Simulation summary

At the MS2 level, rhombohedral Sb2Te3 in R-3m shows a volume of 33.0 Å³ per atom. In experiments on it, the volume is 31.24 Å³/atom (diffraction).
At the HSEsol level, GdAlO₃ perovskite in Pnma, orthorhombic shows a volume of 10.1 Å³ per atom. In the lab, it shows a volume of 10.38 Å³/atom (295 K, diffraction).
According to vdW-DF3-opt2, cubic Cu₃N has a volume of 13.8 Å³ per atom. When it is measured, the volume is 13.87 Å³/atom (diffraction).
At the HSE06+D3 level, Cd₄As₂I₃ in Pa3̄, cubic shows a volume of 29.7 Å³ per atom. When Cd4As2I3 (Pa-3) is measured, the volume is 30.46 Å³/atom (diffraction).
According to DFT-PBE, SmCrO₃ in Pnma, orthorhombic has a volume of 11.5 Å³ per atom. Measurements on SmCrO3 (Pm-3m) find a volume of 11.50 Å³/atom (diffraction).
According to r2SCAN-L, V2GeC in P63/mmc has a volume of 11.8 Å³ per atom.
According to DFT-PBE, LiBH₄ in Pnma, orthorhombic has a volume of 8.9 Å³ per atom.
At the DFT (r2SCAN) level, cementite (Fe3C) in Pnma shows a volume of 9.7 Å³ per atom. In experiments on it, the volume is 9.66 Å³/atom (40 K, diffraction).
At the optB86b-vdW level, Ni₂TiIn in Fm3̄m, cubic shows a volume of 14.0 Å³ per atom.
At the r2SCANh level, titanite (CaTiSiO₅) in C2/c, monoclinic shows a volume of 11.4 Å³ per atom. As measured, it has a volume of 11.43 Å³/atom (diffraction).
According to optB86b-vdW, Ba₄B₁₁O₂₀F in Cmc2₁, orthorhombic has a volume of 12.1 Å³ per atom. In the lab, it shows a volume of 12.04 Å³/atom (296 K, diffraction).
According to HSE06+D3, monoclinic KYbW₂O₈ has a volume of 12.6 Å³ per atom.
At the DFT (r2SCAN) level, hexagonal LaBr3 in P63/m shows a volume of 31.8 Å³ per atom. As measured, LaBr3 (P63/m) has a volume of 30.98 Å³/atom (diffraction).
According to DFT-PBEsol, cubic ZrW₂O₈ in P2₁3, cubic has a volume of 17.7 Å³ per atom. Experiment gives it a volume of 17.44 Å³/atom (diffraction).
At the optB88-vdW level, rock-salt LiCl shows a volume of 16.6 Å³ per atom. As measured, it has a volume of 17.00 Å³/atom (diffraction).
At the RPBE level, CsGeI3 in R3m (remark: it relaxed far from the starting structure) shows a volume of 60.7 Å³ per atom. Measurements on it find a volume of 42.79 Å³/atom (293 K, diffraction).